LDA run on PbCdTe₂ (Pmn2₁) finished: calculated band gap = 0.0 eV
PBEsol run on rhombohedral BiAlO3 (R3c), at 2.5 GPa finished: lattice constant a = 5.338 Å, density = 8.715 g/cm³, mean distance to the nearest neighbour = 1.969 Å, mean distance from the Bi site to its 6 nearest neighbours = 2.401 Å; vs lab value: BiAlO3 (R3c) at ambient pressure: a = 5.375, c = 13.391 Å (powder); BiAlO3 (perovskite, R3c) at ambient pressure: density 8.201 g/cm³ (from unit-cell volume)
LDA run on ZrW₂ (Fd3̄m) finished: volume = 18 Å³/atom; vs lab value: volume 18.51 Å³/atom (diffraction)
r2SCAN run on Sn₂Si₃ (C2/m), shear strain of +3.6% between the [001] and [010] directions finished: mean distance to the nearest neighbour = 2.448 Å, shortest distance from Sn to its first shell of neighbours = 2.561 Å, longest distance from Sn to its first shell of neighbours = 2.798 Å
PBEsol+D3 run on anti-Ruddlesden–Popper Ba₄As₂O (I4/mmm), (100) biaxial strain, ε = +0.8% finished: hole mass (harmonic mean over directions) = 0.268 m_e, energy relative to the unstrained cell = 1.328 meV/atom, mean in-plane stress, positive in tension = 0.804 GPa
SevenNet-l3i5 (machine-learned potential) run on ScTaO₄ (P1̄), +1.5% uniaxial deformation along [100] finished: energy relative to the unstrained cell = 1.681 meV/atom, uniaxial stress, positive in tension = 3.229 GPa
PBEsol run on A7 Sb, (101̄0) biaxial strain, ε = -0.75% finished: energy relative to the unstrained cell = 0.681 meV/atom, mean in-plane stress, positive in tension = -0.480 GPa
PBE run on WV₃O₈ (Pmmm), shear strain of +4.5% between the [010] and [001] directions finished: mean distance to the nearest neighbour = 1.946 Å, shortest distance from W to its first shell of neighbours = 1.927 Å, longest distance from W to its first shell of neighbours = 1.996 Å
PET-OMAD-S (machine-learned potential) run on TiTaWMo (Cmm2) finished: volume = 16 Å³/atom
optB88-vdW run on Pb₂SbAuTe₅ (P3m1) finished: density of states within about 0.2 eV of the Fermi level = 0.626 states/eV per atom
r2SCAN run on MgCdZnO₃ (P2₁), (001) biaxial strain, ε = +3% (remark: doubtful) finished: hole mass (harmonic mean over directions) = 1.563 m_e
LDA+U run on Mg₂TiSnO₆ (R3), -3.6% equibiaxial strain in (101̄0), other strain components zero finished: hole mass (harmonic mean over directions) = 1.758 m_e
PBEsol run on Mg₅Sn₂O₇ (C2/m), cell parameters taken from Mg₅Zn₂O₇ finished: hole mass (harmonic mean over directions) = 0.659 m_e
GFN1-xTB (tight binding) run on Ga2AlP2As (I-4m2) finished: elastic constant C44 = 45.16 GPa
r2SCAN run on Pt₂Si₃C₃Sn₂ (R3m) finished: calculated band gap = 0.0 eV
r2SCAN run on Al2AsSb (P4/mmm) (remark: doubtful) finished: mean Fermi velocity = 6.109 10⁵ m/s
revTPSS run on Na₃SbO₄ (I4̄3m) finished: hole mass (harmonic mean over directions) = 2.203 m_e
optB88-vdW run on LiMgIn₂ (F4̄3m), under 1.5 GPa finished: volume = 22 Å³/atom
r2SCAN run on InGaTeSe (Ima2), +1% uniaxial deformation along [100] finished: lattice constant a = 6.586 Å, lattice constant b = 8.379 Å, lattice constant c = 8.338 Å, density = 5.646 g/cm³, mean distance to the nearest neighbour = 2.706 Å, shortest distance from In to its first shell of neighbours = 3.293 Å
revTPSS run on AgNS₂ (Imm2), under 8 GPa finished: calculated band gap = 0.0 eV
MACE-MPA-0 (machine-learned potential) run on CuNi2O3 (C2/m) finished: volume = 10 Å³/atom
HSEsol run on In2VPO8 (Amm2), +3.6% biaxial strain in the (001) plane finished: calculated smallest direct gap = 4.391 eV
PET-OMAD-S (machine-learned potential) run on KCNS (Pbcm) finished: volume = 21 Å³/atom; vs lab value: volume 20.93 Å³/atom (diffraction)
PBE run on HfSi3O8 (C2), -0.8% uniaxial strain along [001] finished: energy relative to the unstrained cell = 0.240 meV/atom, uniaxial stress, positive in tension = -0.275 GPa
PBE run on In₃Al₂GaSe₆, isolated sheet, uniaxial ε = +2.25% along the shortest lattice translation finished: calculated band gap = 1.5 eV
SCAN run on Fe₂As (P4/nmm), ferromagnetic order finished: net magnetic moment = 1.6 μB/atom
PBE+D3(BJ) run on TaMoS₂Se₂ (P6̄m2), (0001) biaxial strain, ε = -2.4% (remark: without LO-TO splitting) finished: highest zone-center phonon frequency = 397 cm-1
PBE+D3(BJ) run on Ge₃Si (P3m1) finished: formation energy = 0.0 eV/atom
r2SCAN run on CuFeAsO₄ (Pnma) finished: net magnetic moment = 0.0 μB/atom
PET-OMat-S (machine-learned potential) run on BiTe (P6₃/mmc), initialized in the NiAs-type phase (remark: doubtful: it includes the strain energy of another functional's geometry) finished: formation energy = 0.0 eV/atom; vs lab value: BiTe (P-3m1): formation enthalpy -34 kJ/mol, or -0.1762 eV/atom (298 K, EMF of concentration cells)
HSE06@PBE run on cubic K2ReBr6 (Fm-3m), -1% biaxial strain in the (111) plane (remark: not the ground state) finished: net magnetic moment = 0.3 μB/atom
PBE+D3(BJ) run on TaSnTe4 (P2/m) finished: density = 7.668 g/cm³, mean distance to the nearest neighbour = 2.819 Å, lattice constant a = 6.278 Å, lattice constant b = 3.768 Å, lattice constant c = 7.429 Å, β of the conventional cell = 93.43 °